trigonal iridium ditelluride, +1.5% biaxial (112̄0) strain at constant perpendicular cell length by r2SCAN+D3(BJ) → density of states within about 0.2 eV of the Fermi level 0.566 states/eV per atom, mean Fermi velocity 5.576 10⁵ m/s, energy relative to the unstrained cell 3.853 meV/atom, mean in-plane stress, positive in tension 1.692 GPa
orthorhombic Zr₂PbBaO₆ [Amm2], under 9 GPa pressure by r2SCAN → mean electron mass 0.62 electron masses
orthorhombic BaZrS₃ (barium zirconium sulfide) [Pnma], lattice parameters set to BaZrSe₃ values by PET-OMAD-S (machine-learned potential) → shear modulus (Hill average) 20.66 GPa, Young's modulus (Hill average) 50.50 GPa, Poisson's ratio (Hill average) 0.222, longitudinal speed of sound in a polycrystal 3.776 km/s, transverse speed of sound in a polycrystal 2.257 km/s, elastic Debye temperature 249.2 K [experiment: unstrained BaZrS3 (Pnma): Young's modulus 84.2 GPa (single crystal, nanoindentation)]
hexagonal ordered Ge₁.₅Si₁.₅N₄ [P6̄] by HSE03 → theoretical band gap 4.55 eV
monoclinic ordered Hf₀.₅Zr₀.₅S₂ [P2/m], sheared by +6.75% between the [010] and [100] axes by GW (G₀W₀@PBE) → theoretical band gap 1.46 eV
rhombohedral Ni₂RuScO₆ [R3] by PET-OMat-S (machine-learned potential) (remark: not the ground state) → lowest optical phonon at the zone centre (negative if imaginary) 162.8 cm⁻¹
rhombohedral ScGa₃O₆ [R3] by HSE06 → theoretical band gap 5.18 eV
trigonal Cd₇HgS₆Te₂ [P3m1] by SevenNet-0 (machine-learned potential) → lowest optical phonon at the zone centre (negative if imaginary) 15.16 cm⁻¹
orthorhombic AlB₃N₄ [Pmm2], under 4.5 GPa pressure by B3PW91 → theoretical smallest direct gap 4.511 eV
CdZnSSe [P3m1], -2.4% biaxial strain in the (0001) plane by PBE (remark: without LO-TO splitting) → top optical phonon 289 cm⁻¹
trigonal In₆P₅As [P3m1] by MACE-MPA-0 (machine-learned potential) → volume 27.2 Å³ per atom
rhombohedral MnS (manganese sulfide) [R3̄m], -1.2% biaxial strain parallel to (0001) by LDA → largest spin moment on one atom 4.343 μB [experiment: unstrained MnS (α, Fm-3m): ordered moment 5 μB (for Mn, low temperature, neutron diffraction)]
rhombohedral Cr₂O₃ (chromia) [R3̄c] by rigid-ion Morse (force field) → volume 9.8 Å³ per atom [experiment: volume 9.65 Å³/atom (diffraction)]
orthorhombic Ta₃ZrSi₂ [Pmc2₁] by PBE → lattice constant a 5.149 Å, lattice constant b 6.283 Å, lattice constant c 6.285 Å, density 11.28 g/cm³, mean distance to the nearest neighbour 2.626 Å, shortest distance from Zr to its first shell of neighbours 2.725 Å
Mo2S3Te [P3m1], -1.5% biaxial strain in the (0001) plane by r2SCAN+D3(BJ) → strain normal to the (0001) plane 0.596 %
cubic YAgCs₂Cl₆ [Fm3̄m] by HSE06@PBE → theoretical smallest direct gap 5.851 eV